## W₂N₃Br₃ (space group Pm)
HSE06 results
calculated band gap: 0.0 eV

## cadmium zirconium nitride CdZrN₂ (space group I4₁/amd)
LDA results
stiffness matrix element C13: 142.2 GPa
stiffness matrix element C33: 218.7 GPa
stiffness matrix element C44: 94.33 GPa
VRH Poisson's ratio: 0.303
longitudinal sound velocity v_l (polycrystalline): 6.425 km/s
speed of sound (shear waves, polycrystal): 3.413 km/s

## Ti-Pd-Cu-In compound TiPdCuIn (space group F4̄3m)
PBEsol+DMFT results
largest lasting magnetic moment of any d shell in the paramagnetic regime: 0.190 μB
maximum instantaneous local moment of a d shell: 1.660 μB
QP mass enhancement: 1.190

## Al-Co-Ni compound AlCo₅Ni₄ (space group P3m1)
r2SCAN results
cell volume per atom: 11 Å³ per atom

## ordered Ba₀.₅Sr₀.₅In (space group R3m)
SOGGA results
cell volume per atom: 37 Å³ per atom

## barium rhenium fluoride BaReF₆ (space group R3̄m)
r2SCAN results
net spin moment: 0.4 μB per atom

## ruthenium germanide Ru₃Ge (space group Fm3̄m)
PBEsol results
remark: without LO-TO splitting
highest Γ-point phonon frequency: 194 cm⁻¹

## lead ruthenium tantalum oxide Pb₂RuTaO₆ (space group P4/mmm), P = 5 GPa
r2SCAN results
net spin moment: 0.1 μB per atom

## Rh-Co-Ru-Al compound RhCo₂Ru₂Al₅ (space group P4/mmm)
TM results
cell volume per atom: 12 Å³ per atom

## potassium sodium manganese hydride KNaMnH₆ (space group P4/nmm)
r2SCAN results
net spin moment: 0.3 μB per atom

## PtHfS₂Se₂ (space group Cm)
r²SCAN+rVV10 results
m_e*: 0.41 m_e

## Ni2In-type MnFeGe (space group P63/mmc)
PBEsol results
cell volume per atom: 12 Å³ per atom

## Lu₂OS₂ (space group P2₁/c)
PBEsol results
remark: doubtful
m_e*: 1.55 m_e

## Co-Pd-Fe compound Co₂PdFe₉ (space group P4/mmm)
AM05 results
net spin moment: 2.3 μB per atom

## ilmenite-type ZnGeO₃
r2SCAN results
m_e*: 0.25 m_e

## Co-Pt-Ni compound Co₂Pt₂Ni₃ (space group C2/m)
HSE06 results
remark: doubtful: it relaxed to a cell whose proportions differ from the given one's by over 8%; without LO-TO splitting
highest Γ-point phonon frequency: 239 cm⁻¹

## Hf₂In₄GeO₁₂ (space group P1)
SCAN results
calculated band gap: 2.8 eV

## chalcopyrite GaCuTe₂, -1.5% uniaxial deformation along [100]
HSE06 results
calculated E_g^dir: 1.330 eV
reciprocal of the direction-averaged inverse hole effective mass: 0.204 m_e
ΔE vs. the undeformed cell: 0.918 meV/atom
uniaxial tensile stress (negative in compression): -0.703 GPa
experimental value: GaCuTe2 (I-42d): hole mass = 0.65 m_e (powder, doped, 300 K, density-of-states mass from measured Seebeck and Hall data); unstrained GaCuTe2 (chalcopyrite, I-42d): band gap = 1.23 eV

## Pt5NiSnSi2 (space group I-4m2), on the lattice of Pt5NiGeSi2
r2SCAN results
mean nearest-neighbor separation: 2.413 Å
average nearest-neighbor distance at the 8-coordinate Sn site: 2.662 Å

## Cd-Y compound CdY (space group Pm3̄m), at the lattice parameters of ZnY
PBEsol results
mean nearest-neighbor separation: 3.047 Å
average nearest-neighbor distance at the 8-coordinate Cd site: 3.047 Å

## Sc8Si4TeSe3 (space group R-3m)
PBEsol results
heat of formation: -1.1 eV atom⁻¹

## lutetium zirconium tin oxide Lu₄ZrSn₃O₁₄ (space group R3̄m)
MACE-MPA-0 (machine-learned potential) results
stiffness matrix element C44: 112.1 GPa
VRH Poisson's ratio: 0.277
longitudinal sound velocity v_l (polycrystalline): 6.349 km/s
speed of sound (shear waves, polycrystal): 3.526 km/s
Debye temperature Θ_D from the average sound velocity: 501.6 K

## NaBeAs (space group P4/nmm)
PBEsol results
cell volume per atom: 17 Å³ per atom
experimental value: NaBeAs (P63/mmc): volume = 18.85 Å³/atom (diffraction)

## CrCo2 (space group Cm)
MEAM (force field) results
cell volume per atom: 11 Å³ per atom